When CrGa₂B₂ (No. 44) is calculated with PET-OMat-S (machine-learned potential) (remark: without LO-TO splitting), the highest Γ-point phonon frequency is 943 cm-1.
We ran WC on ordered W₀.₅Mo₀.₅ (No. 65) (under biaxial strain of -2.4% in the (001) plane) (remark: without LO-TO splitting) and found that its highest Γ-point phonon frequency is 256 cm-1.
We ran PET-OMat-S (machine-learned potential) on Ti3TaAl8 (Imm2) (remark: without LO-TO splitting) and found that its highest Γ-point phonon frequency is 352 cm-1.
We ran MACE-MPA-0 (machine-learned potential) on pyrochlore La₂Ti₂O₇ (under biaxial strain of +1% in the (001) plane) (remark: without LO-TO splitting) and found that its highest Γ-point phonon frequency is 679 cm-1.
We ran GGA-PBE on VNbC₂ (No. 187) (remark: without LO-TO splitting) and found that its highest Γ-point phonon frequency is 640 cm-1.
When a 2D form of BSb is calculated with MACE-MPA-0+D3(BJ) (machine-learned potential) (remark: without LO-TO splitting), the highest Γ-point phonon frequency is 687 cm-1.
When ordered InTe₀.₅Se₀.₂₅S₀.₂₅ (No. 156) (under biaxial strain of -1% in the (0001) plane) is calculated with PBE+D3(BJ) (remark: without LO-TO splitting), the highest Γ-point phonon frequency is 236 cm-1.
We ran rigid-ion Morse (force field) on MgAl₂O₄ (No. 74) (under biaxial strain of -1.2% in the (010) plane) (remark: without LO-TO splitting) and found that its highest Γ-point phonon frequency is 892 cm-1. Measurements on unstrained MgAl2O4 (cubic spinel, Fd-3m) find a highest zone-centre phonon of 768 cm⁻¹ (single crystal, confocal Raman).
When Pt₂ZnAg (No. 123) (under biaxial strain of -3% in the (001) plane) is calculated with GGA-PBE (remark: without LO-TO splitting), the highest Γ-point phonon frequency is 212 cm-1.
When Ga₅AlN₆ (No. 156) (under biaxial strain of -2.4% in the (101̄0) plane) is calculated with GGA-PBE (remark: without LO-TO splitting), the highest Γ-point phonon frequency is 790 cm-1.
When GaP is calculated with MS2 (remark: without LO-TO splitting), the highest Γ-point phonon frequency is 374 cm-1. As measured, it has a highest zone-centre phonon of 365 cm⁻¹ (zincblende, quoted experimental phonon frequency).
We ran PET-OMat-S (machine-learned potential) on ordered Mg₀.₅Hg₀.₅Se₀.₅Te₀.₅ (No. 156) (remark: without LO-TO splitting) and found that its highest Γ-point phonon frequency is 233 cm-1.
When Li₄Au₂PbSn (No. 160) is calculated with MACE-MPA-0 (machine-learned potential) (remark: without LO-TO splitting), the highest Γ-point phonon frequency is 312 cm-1.
When In2AlP2As (Cm) is calculated with PET-MAD-S 1.6+D3(BJ) (machine-learned potential) (remark: without LO-TO splitting), the highest Γ-point phonon frequency is 418 cm-1.
When rock-salt ZrN (Fm-3m) (+3% biaxial strain in the (001) plane) is calculated with r²SCAN (remark: without LO-TO splitting), the highest Γ-point phonon frequency is 507 cm-1.
We ran SevenNet-0+D3(BJ) (machine-learned potential) on LiAsNF (No. 160) (remark: doubtful: it relaxed to a cell whose proportions differ from the given one's by over 8%; without LO-TO splitting) and found that its highest Γ-point phonon frequency is 643 cm-1.
When ordered In₀.₅Ga₀.₅P₀.₅As₀.₅ (No. 156) (pressure: 1 GPa) is calculated with GFN1-xTB (tight binding) (remark: without LO-TO splitting), the highest Γ-point phonon frequency is 327 cm-1.
We ran MACE-MPA-0 (machine-learned potential) on K₂Ca₂AsBi (No. 99) (remark: without LO-TO splitting) and found that its highest Γ-point phonon frequency is 188 cm-1.
We ran PET-OMat-S (machine-learned potential) on Ag3Au3Pb2 (R3m) (remark: without LO-TO splitting) and found that its highest Γ-point phonon frequency is 106 cm-1.
When Y3NbO7 (Cmcm) is calculated with MACE-MPA-0+D3(BJ) (machine-learned potential) (remark: without LO-TO splitting), the highest Γ-point phonon frequency is 872 cm-1.
We ran GGA-PBEsol on SnSi₂Ge₃ (No. 119) (under biaxial strain of +3% in the (001) plane) (remark: without LO-TO splitting) and found that its highest Γ-point phonon frequency is 359 cm-1.
We ran GGA-PBE on Mg2ZnO3 (Immm) (-2% biaxial strain in the (010) plane) (remark: without LO-TO splitting) and found that its highest Γ-point phonon frequency is 509 cm-1.
When Ga2AlSbAs2 (P3m1) (-3% uniaxial strain along [11-20]) is calculated with PET-OMat-S+D3(BJ) (machine-learned potential) (remark: without LO-TO splitting), the highest Γ-point phonon frequency is 366 cm-1.
When Bi₂CrO₆ (No. 121) is calculated with MACE-MPA-0 (machine-learned potential) (remark: without LO-TO splitting), the highest Γ-point phonon frequency is 886 cm-1.